r2SCAN+rVV10 gives Bi4O7 (Pnma) a formation energy of -1.24 eV per atom.

As measured, InTe (tetragonal, I4/mcm) has a density of 6.29 g/cm³. r²SCAN gives CsCl-type InTe a ρ_calc of 7.01 g/cm^3, an E_compound − E_competing phases of 379 meV/atom, a cohesive energy Ec of 2.44 eV per atom and an electronic DOS g(EF) of 0.59 per eV per atom.

r²SCAN predicts that TlLaMo2O8 (P4/nnc) has a magnetic moment of 0.00 μB/atom.

linear response in PBEsol predicts that SrAu2Si2 (P4/nmm) has an electron-phonon coupling constant of 0.49.

r²SCAN predicts that CrTiO5 (P4/n) has a formation energy of -2.35 eV per atom.

r2SCAN+rVV10 predicts that Cs2RbLuF6 (Fm-3m) has a volume of 21.4 Å3/atom.

r2SCAN+U gives CuNiMn2O6 (R3) a volume of 9.6 Å3/atom.

Slack's formula on r2SCAN+rVV10's elastic constants gives SnClF (Pnma) a κ_lat at 300 K from Slack's equation of 0.9 W/mK.

Experiment gives BaHgSe2 (Pmc21) a volume of 30.76 Å³/atom (153 K, diffraction). r2SCAN+rVV10 gives BaHgSe2 (Pnma) a volume of 30.4 Å3/atom.

r2SCAN+rVV10 predicts that K3PdC2F (P4/mmm) has a magnetic moment of 0.00 μB/atom.

PBE gives Fe3Ru4Ge (Im-3m) a largest atomic magnetic moment of 2.72 Bohr magnetons, a spontaneous magnetization of 0.00 T, an absolute spin polarisation at the Fermi level of 0.0 % and an energy change from FM to the most stable non-FM ordering of -84 meV per magnetic atom.

an independent-particle absorption spectrum (r2SCAN, shifted to HSE06's gap) gives Sr2SnTe3 (Imm2) (gap: HSE06, wavelength: 589, thickness: 500) a calculated absorption onset relative to the band gap of 0.00 eV, a 589 nm refractive index of 3.93 and an optical anisotropy Δn (589 nm) of 1.364.

In experiments on Nb (Im-3m), the superconducting temperature is 9.26 K (bcc). anisotropic Eliashberg theory in r2SCAN predicts that Nb (Im-3m) has an anisotropic Eliashberg Tc (r2SCAN) of 16.8 K.

r²SCAN gives MgSc2S4 (Fd-3m) (remark: without LO-TO splitting) a highest phonon wavenumber at q = 0 (without LO–TO splitting) of 363 cm-1.

r²SCAN predicts that KIO3 (Pc) has a magnetic moment of 0.00 μB/atom.

strained cells' stresses (PBEsol) predicts that HoSI (Pmmn) has a longitudinal elastic stiffness given to AMSET of 29 GPa.